Simulation summary

InGa5As6 (P3m1), -3% uniaxial strain along [0001]
functional: MACE-MPA-0+D3(BJ) (machine-learned potential)
frequency of the lowest Γ-point optical mode (negative values denote imaginary frequencies): 31.05 cm^-1

A-type lutetium sesquioxide (#164), cell parameters taken from Y2O3
functional: DFT (PBEsol)
remark: without LO-TO splitting
top zone-centre optical mode: 479 cm^-1
measured: unstrained Lu2O3 (Ia-3): highest zone-centre phonon = 612 cm⁻¹ (Raman)